| compound | symmetry | case | functional | remark | result | measured |
|---|---|---|---|---|---|---|
| antimony dioxide | P4_2/mnm | - | PBEsol | - | calculated energy band gap 0.00 eV | SbO2 (Pna21): band gap = 3.26 eV (powder, UV-vis absorption at room temperature) |
| Fe3InO6 | R3 | +2% (0001) biaxial strain | PBEsol | - | cell volume per atom 10.7 A^3/atom | - |
| MoTi | Cmmm | +1.12% [100]/[010] shear strain | EAM (force field) | doubtful: it relaxed to a cell whose proportions differ from the given one's by over 8% | E(ε) − E(0) 0.603 meV/atom; τ 1.044 GPa | - |
| ReSTe | R3m | at 6 GPa | PBE+D3(BJ) | - | cell volume per atom 18.2 A^3/atom | ReSTe (F-43m) at ambient pressure: volume = 21.11 Å³/atom (296 K, diffraction) |
| Mg4PbSeTe4 | R3m | - | r2SCAN | - | cell volume per atom 34.3 A^3/atom | - |
| MgZn7O8 | P3m1 | -1% biaxial strain in the (0001) plane | PBEsol | - | cell volume per atom 11.7 A^3/atom | - |
| antifluorite dilithium telluride | Fm-3m | under 0.5 GPa | r2SCAN | - | me* 0.35 m_0 | - |
| SnSi2Ge3 | P3m1 | - | GFN1-xTB (tight binding) | - | bulk modulus B0 69 GPa | - |
| SnWSe4 | Pmn2_1 | under 1 GPa | LDA | - | density of states within about 0.4 eV of the Fermi energy 0.425 states/eV per atom | - |
| Ga2CoMn | P4/mmm | - | PBE | - | net magnetization 0.57 μB per atom | Ga2CoMn (Fm-3m): saturation moment per atom = 0.335 μB (5 K, magnetometry) |
| CdTiO2Se | P4/mmm | - | PBEsol | - | a-axis lattice constant 3.799 Å; c 5.330 Å; ρ_calc 5.854 g cm⁻³; mean NN distance 2.210 Å | - |
| Heusler MnNi2Ge | - | - | LDA (VWN) | - | density of states within about 0.2 eV of the Fermi energy 0.707 states/eV per atom; avg. Fermi velocity vF 3.868 10⁵ m/s; electron spin polarization in an energy window around EF -24.84 %; maximum local spin moment 3.291 μB | - |